[HISS] Fr6H2BrCl3 (space group Cm, No. 8), +3% biaxial strain in the (100) plane, other dimensions held: calculated lowest direct bandgap = 3.897 eV, E_strain = 5.353 meV atom⁻¹, avg. in-plane stress (+ = tension) = 0.633 GPa
[HSE06 hybrid DFT] InGaAl3Sb5 (space group Imm2, No. 44): calculated lowest direct bandgap = 1.303 eV
[rVV10] InAlSe3 (space group C2/m, No. 12), at 6 GPa: calculated lowest direct bandgap = 0.241 eV
[evGW0@r²SCAN] chalcopyrite zinc germanium diarsenide, +2.4% biaxial strain in the (110) plane: calculated lowest direct bandgap = 0.796 eV; vs observed: unstrained ZnGeAs2 (I-42d): band gap 1.15 eV
[HSE06 hybrid DFT] rhombohedral perovskite BiAlO3, +4.5% shear strain between [1-100] and [11-20]: calculated lowest direct bandgap = 3.906 eV
[HISS+SOC] Cd3HgSTe3 (space group P3m1, No. 156): calculated lowest direct bandgap = 0.645 eV
[DFT-LDA] tetragonal zirconium oxide, +4.5% shear strain between [100] and [001]: calculated lowest direct bandgap = 4.106 eV; vs observed: ZrO2 (tetragonal, P42/nmc): smallest direct gap 5.87 eV (film, nanostructure, 5 nm layers in Al2O3 nanolaminate, Al2O3 absorption subtracted, optical transmission and reflection)
[AK13] MgPbSn2Te4 (space group P2/m): calculated lowest direct bandgap = 0.823 eV
[sX-LDA] trilithium antimonide (Li3Sb) (space group Pm-3n, No. 223): calculated lowest direct bandgap = 0.643 eV; vs observed: Li3Sb (Fm-3m): smallest direct gap 3.1 eV (film, optical)
[evGW@r²SCAN] Ba2InO3Br (space group P4/nmm, No. 129): calculated lowest direct bandgap = 4.329 eV
[B3PW91] LiLaTe2 (space group R-3m, No. 166): calculated lowest direct bandgap = 3.066 eV
[LMBJ] ordered Mg0.75Cd0.25Se (space group R-3m, No. 166): calculated lowest direct bandgap = 2.445 eV
[rev-vdW-DF2] h-BN (space group P63/mmc), +0.5% uniaxial strain along [11-20]: calculated lowest direct bandgap = 4.538 eV; vs observed: BN (hexagonal (layered), P63/mmc): smallest direct gap 6.42 eV (film, 300 K, photocurrent excitation spectroscopy)
[r²SCAN+D3(BJ)-ATM] Ba4SeS2Te (space group Pmmm, No. 47): calculated lowest direct bandgap = 2.204 eV
[HSE06 hybrid DFT] RbAlPH (space group P63mc, No. 186), -3% biaxial strain in the (0001) plane: calculated lowest direct bandgap = 3.232 eV, E_strain = 14.48 meV atom⁻¹, avg. in-plane stress (+ = tension) = -3.668 GPa
[M08-SO] Cd3HgS2Te2 (space group R3m): calculated lowest direct bandgap = 1.935 eV